Task: estimate the MACE-MPA-0 (machine-learned potential) result for orthorhombic WVB$_4$ [Pmma, no. 51].
Answer: atomic volume 8.3 Å³ per atom

Task: estimate the PBEsol result for rhombohedral Ga$_4$In$_3$Sb$_4$As$_3$ [R3m, no. 160].
Answer: atomic volume 28.5 Å³ per atom

Q: What does vdW-DF-C09 give for C4H12AuN2O6 [C2/c, monoclinic]?
A: The atomic volume is 8.2 Å³ per atom.

Q: What does Stillinger-Weber (force field) give for Hg3Zn5S6Se2 [P3m1]?
A: The atomic volume is 22.4 Å³ per atom.

Q: What does PBEsol give for triclinic ZrAg$_2$BaTeS$_2$Se [P1, no. 1]?
A: The atomic volume is 26.6 Å³ per atom.

Task: estimate the r²SCAN+D3(BJ) result for kesterite Cu2ZnSiS4 [I-4].
Answer: atomic volume 17.6 Å³ per atom
In the lab, Cu2ZnSiS4 (Pmn21) shows a volume of 18.26 Å³/atom (296 K, diffraction).

Q: What does LDA give for GeSi13 [Cm]?
A: The atomic volume is 19.7 Å³ per atom.

Q: What does rSCAN give for cubic In$_2$Rh [Fm-3m, no. 225]?
A: The atomic volume is 21.1 Å³ per atom.

Q: What does PBEsol give for trigonal PtCo$_2$ [P-3m1, no. 164] (-1% isotropic strain within the (0001) plane)?
A: The atomic volume is 12.1 Å³ per atom.

Task: estimate the PET-OMat-S (machine-learned potential) result for rhombohedral CoInF$_6$ [R-3, no. 148].
Answer: atomic volume 13.7 Å³ per atom

Q: What does GFN1-xTB (tight binding) give for rhombohedral Cu$_8$Ag [R-3, no. 148]?
A: The atomic volume is 14.5 Å³ per atom.

Task: estimate the PET-MAD-S 1.6 (machine-learned potential) result for orthorhombic Al$_3$Zn$_3$Zr$_2$ [Pmmm, no. 47] (-0.75% isotropic strain within the (100) plane).
Answer: atomic volume 16.4 Å³ per atom

Q: What does SCAN+rVV10 give for rhombohedral Sc$_2$S$_2$Se [R-3m, no. 166]?
A: The atomic volume is 22.4 Å³ per atom.

Task: estimate the PBEsol result for Ca3Cr2O7 [I4/mmm] (remark: not the ground state).
Answer: atomic volume 11.0 Å³ per atom

Q: What does PBEsol give for triclinic AlAsSSe$_3$ [P1, no. 1] (uniaxially strained by +1.6% along [010])?
A: The atomic volume is 25.5 Å³ per atom.

Task: estimate the OFR2 result for orthorhombic NiTiSc [Pnma, no. 62].
Answer: atomic volume 16.5 Å³ per atom

Q: What does r²SCAN+rVV10 give for orthorhombic BiZnAu [Cmcm, no. 63]?
A: The atomic volume is 22.2 Å³ per atom.

Task: estimate the HSE06 result for trigonal HgCdSSe [P3m1, no. 156].
Answer: atomic volume 27.5 Å³ per atom

Task: estimate the PBEsol result for rhombohedral SnGeSe$_2$ [R-3m, no. 166].
Answer: atomic volume 23.7 Å³ per atom

Task: estimate the HSE06+D3 result for monoclinic C$_5$FeO$_5$ [C2/c, no. 15].
Answer: atomic volume 15.9 Å³ per atom
In experiments on it, the volume is 16.01 Å³/atom (diffraction).

Q: What does PBEsol give for orthorhombic Pd$_3$PtMg$_2$ [Cmmm, no. 65] (+1.5% isotropic strain within the (001) plane)?
A: The atomic volume is 15.3 Å³ per atom.

Q: What does rev-vdW-DF2 give for trigonal Pt$_2$Sn$_2$TiSe$_{10}$ [P3m1, no. 156]?
A: The atomic volume is 23.1 Å³ per atom.

Q: What does HSE06 give for Hf3Mn2Ag [P4/mmm] (at 5 GPa)?
A: The atomic volume is 16.6 Å³ per atom.

Task: estimate the rVV10 result for α-PbO [P4/nmm] (-1% uniaxial strain along [110]).
Answer: atomic volume 20.7 Å³ per atom
When unstrained PbO (P4/nmm) is measured, the volume is 19.64 Å³/atom (2 K, diffraction).

Task: estimate the SCAN result for monoclinic CaSrBa$_2$Te$_4$ [P2/m, no. 10].
Answer: atomic volume 39.3 Å³ per atom

Q: What does MACE-MPA-0 (machine-learned potential) give for cubic ZrO2 [Fm-3m]?
A: The atomic volume is 11.4 Å³ per atom.
In experiments on it, the volume is 11.34 Å³/atom (diffraction).

Task: estimate the r2SCAN result for cubic ZnPt$_2$Sc [Fm-3m, no. 225].
Answer: atomic volume 16.0 Å³ per atom

Q: What does rev-vdW-DF2 give for rhombohedral GaIn$_3$TeSe$_3$ [R3m, no. 160] (uniaxially strained by -2.4% along [11-20])?
A: The atomic volume is 29.7 Å³ per atom.

Q: What does PET-MAD-S 1.6 (machine-learned potential) give for cubic Si$_3$As$_4$ [P-43m, no. 215] (uniaxially strained by -3% along [111])?
A: The atomic volume is 21.5 Å³ per atom.

Q: What does r2SCAN give for rhombohedral Nb$_3$Ta$_3$HfC$_7$ [R3m, no. 160]?
A: The atomic volume is 11.4 Å³ per atom.

Q: What does HSE06 give for rhombohedral UNaN$_4$ [R-3m, no. 166]?
A: The atomic volume is 13.2 Å³ per atom.

Q: What does HSE06 give for cubic Rh$_3$Pu [Pm-3m, no. 221] (+1.2% isotropic strain within the (111) plane) (remark: doubtful: the cells may be in different spin or electronic states, so their differences needn't come from the stated change)?
A: The atomic volume is 16.2 Å³ per atom.
In the lab, unstrained Rh3Pu (Pm-3m) shows a volume of 16.51 Å³/atom (diffraction).